Simulation summary

Fe2Co3Pt4 [C2/m] by GGA-PBEsol -> lattice constant a 8.263 Å, lattice constant b 3.749 Å, lattice constant c 7.863 Å, density 15.29 g/cm³, mean distance to the nearest neighbour 2.570 Å, β of the conventional cell 107.5 °
Ti5V7 [P-3m1] by GGA-PBEsol -> density of states within about 0.4 eV of the Fermi level 1.841 states/eV per atom, shear modulus (Hill average) 8.75 GPa, Young's modulus (Hill average) 25.74 GPa, elastic constant C11 172.3 GPa, elastic constant C12 159.5 GPa, elastic constant C13 128.6 GPa
Rb2K2CdP2 [R-3m], (11-20) surface, 8.7 Å film by r2SCAN+D3(BJ) -> surface energy 0.37 J/m²
FeAl6 [Cmcm], Ta on the Al site (site 2 of 3), substituted fraction x = 1/24 by r²SCAN -> substitution energy -0.03 eV
Au7CuAl2 [I4/mmm] by PET-OMAD-S (machine-learned potential) (remark: doubtful: it relaxed to a cell whose proportions differ from the given one's by over 8%) -> formation energy -0.17 eV per atom
MnPtCu2 [I4/mmm], (100) surface, 3.7 Å film by PBEsol+DMFT -> largest lasting moment of a d shell in the paramagnet 4.119 μB, largest instantaneous moment of a d shell 4.181 μB
fluorite UO2 by GGA-PBEsol -> lattice constant a 5.351 Å [measured: a = 5.468 Å (powder, X-ray diffraction)]
Ga3PAsSb [Pm], Si on the Ga site (site 6 of 6), substituted fraction x = 1/12 by MS2 (remark: doubtful: it includes the strain energy of another functional's geometry) -> substitution energy 1.41 eV
Mg3Co4Si4 [I-43m], Zn on the Mg site, substituted fraction x = 1/12 by optB88-vdW -> density of states within about 0.4 eV of the Fermi level 0.409 states/eV per atom
HfSbS4, F on the S site (next to 2 Hf and 1 Sb) in a sheet, substituted fraction x = 1/24 by HSE (remark: doubtful) -> work function 5.95 eV
Ba2Pt, (11-20)-oriented slab, approximately 9 Å thick, with Pd on the outermost Pt sites by HSE -> theoretical band gap 0.00 eV
Pt7Ag2(0001) [P-31m], 6.9-Å-thick slab by HSE (remark: doubtful: it includes the strain energy of another functional's geometry) -> surface energy 1.39 J/m²
Mg4Pd2Sn5 [P2/m], Ga on the Sn site (site 2 of 3), substituted fraction x = 1/15 by MS2 -> density of states within about 0.4 eV of the Fermi level 0.375 states/eV per atom
MgSO4 [Pmn21], neutral missing O atom (site 3 of 3), pure-element reservoirs, 24-atom supercell by r²SCAN -> formation energy 3.60 eV
LaCuO3 [Pbcm] by GGA-PBEsol -> bulk modulus 126 GPa
Ag6InAl [R-3], neutral In vacancy, 32-atom cell, from the pure elements by GGA-PBEsol (remark: doubtful) -> formation energy 1.47 eV
CaTaNb2O8 [Cm] by mBEEF (remark: doubtful: it includes the strain energy of another functional's geometry) -> energy of mixing from CaNb3O8 and CaTa3O8 in the Cm structure -4.658 meV/atom
wurtzite AlN [P63mc], Bi substituting for Al, 1 in 36 by DFT-LDA (remark: doubtful: it includes the strain energy of another functional's geometry) -> substitution energy 7.16 eV
Ru3PtAl4 [R-3m] by PET-MAD-S 1.6 (machine-learned potential) -> lowest optical phonon at the zone centre (negative if imaginary) 125.6 cm⁻¹
Ta3MnRu2, (110)-oriented slab, approximately 9 Å thick, with Fe on the outermost Mn sites by r²SCAN (remark: doubtful) -> density of states within about 0.2 eV of the Fermi level 0.724 states/eV per atom
TiVMo2N4 [P-6m2], (11-20) surface, 5.6 Å film by r²SCAN -> work function 3.68 eV
Zr4CN3 [P-1], Cl on the C site, substituted fraction x = 1/4 by GGA-PBEsol -> substitution energy 1.60 eV
CuAlTe2, neutral Te vacancy (site 1 of 2) in a sheet, 36-atom cell by GGA-PBEsol -> electron affinity 3.59 eV
Na2Li2MgZnTe4 [Cm] by PBE0 -> bulk modulus 25 GPa